DFT results

According to PBEsol, MoSiC2 [R3m] has a volume of 11.5 Å³ per atom. According to HSE06@PBE, Al2PAs [R3m] (+3% uniaxial strain along [0001], other dimensions held) has a computed band gap of 2.03 eV. At the r²SCAN level, rhombohedral Mn2OSe [#166] (remark: doubtful: so small a gap may close between the k-points) shows a computed band gap of 0.07 eV. According to GFN1-xTB (tight binding), monoclinic GaB3N2P2 [#8] (biaxially strained by -1% in the (001) plane) has a density of states within about 0.4 eV of the Fermi level of 0.119 states/eV per atom. According to PET-OMat-S (machine-learned potential), monoclinic Cu2Sc2S3Se [#5] has a shear modulus (Hill average) of 11.99 GPa and a Young's modulus (Hill average) of 33.94 GPa. At the PBE level, tetragonal Fe2CoAl [#123] shows a density of states within about 0.2 eV of the Fermi level of 0.835 states/eV per atom, a mean Fermi velocity of 2.345 10⁵ m/s, a spin polarisation near the Fermi level of -67.63 %, an elastic constant C11 of 180.7 GPa, an elastic constant C12 of 180.5 GPa and an elastic constant C13 of 141.4 GPa. According to Stillinger-Weber (force field), Hg3ZnCdSeTe4 [Cm] (+2.4% biaxial strain in the (010) plane) has a volume of 32.2 Å³ per atom. At the vdW-DF-C09 level, GeSiO4 [C2] (C2 order with 12% unlike pairs) (remark: doubtful: it includes the strain energy of another functional's geometry) shows a formation energy of -2.11 eV per atom. At the LDA level, hexagonal Be2TaVB2 [#187] (remark: doubtful: it includes the strain energy of another functional's geometry) shows a formation energy of -0.60 eV per atom. According to PBE, tetragonal BaTiO3 [P4mm] (+1.6% biaxial strain in the (100) plane) (remark: doubtful: it includes the strain energy of another functional's geometry) has an energy relative to the unstrained cell of -5.230 meV/atom. At the vdW-DF2 level, CaCu5-type LaCo5 [#191] ((0001) biaxial strain, ε_∥ = +2%, ε_⊥ = 0) shows a density of states within about 0.2 eV of the Fermi level of 1.712 states/eV per atom, a spin polarisation near the Fermi level of -81.58 % and a largest spin moment on one atom of 1.478 μB. In the lab, unstrained LaCo5 (P6/mmm) shows an ordered moment of 1.76 μB (for Co, 293 K, time-of-flight neutron powder diffraction). At the PBE+D3(BJ) level, orthorhombic aluminium oxychloride [#59] (under uniaxial strain of -1% in the [100] direction) shows a computed band gap of 5.87 eV. According to PET-OMAD-S (machine-learned potential), tetragonal Sr6CN2Se [#123] has a volume of 24.5 Å³ per atom. At the MACE-MPA-0 (machine-learned potential) level, trigonal CoAg3Cu2Sn6 [#164] shows a formation energy of 0.03 eV per atom. At the LAK level, cubic CsSb2Se6 [#227] (remark: doubtful: it includes the strain energy of another functional's geometry) shows a formation energy of -0.15 eV per atom. According to PET-OMat-S (machine-learned potential), rhombohedral Ta4VC5 [#166] has a bulk modulus of 308 GPa. At the rev-vdW-DF2 level, orthorhombic TeMoO6 [#38] (remark: doubtful) shows a density of states within about 0.2 eV of the Fermi level of 0.127 states/eV per atom. According to SevenNet-l3i5 (machine-learned potential), tetragonal BaTiV2O8 [#119] (P = 6 GPa) has a volume of 13.4 Å³ per atom. At the PBEsol level, tetragonal Sr2RuSnO6 [#87] (+4.5% uniaxial deformation along [110], cell otherwise fixed) shows a net magnetic moment of 0.20 μB per atom. According to r²SCAN, SnIn2ZrO6 [R32] (remark: doubtful) has a mean electron effective mass of 0.91 electron masses. According to PBEsol, Ru3Co2Ni [P-3m1] has a formation energy of 0.29 eV per atom. According to r²SCAN, tetragonal PbTi2SnO6 [#99] has a volume of 13.3 Å³ per atom. At the MACE-MPA-0 (machine-learned potential) level, FeCoPt [P3m1] shows a lowest optical phonon at the zone centre (negative if imaginary) of 83.21 cm⁻¹. According to PET-OMat-S (machine-learned potential), rhombohedral RuNi [#166] has a volume of 12.5 Å³ per atom.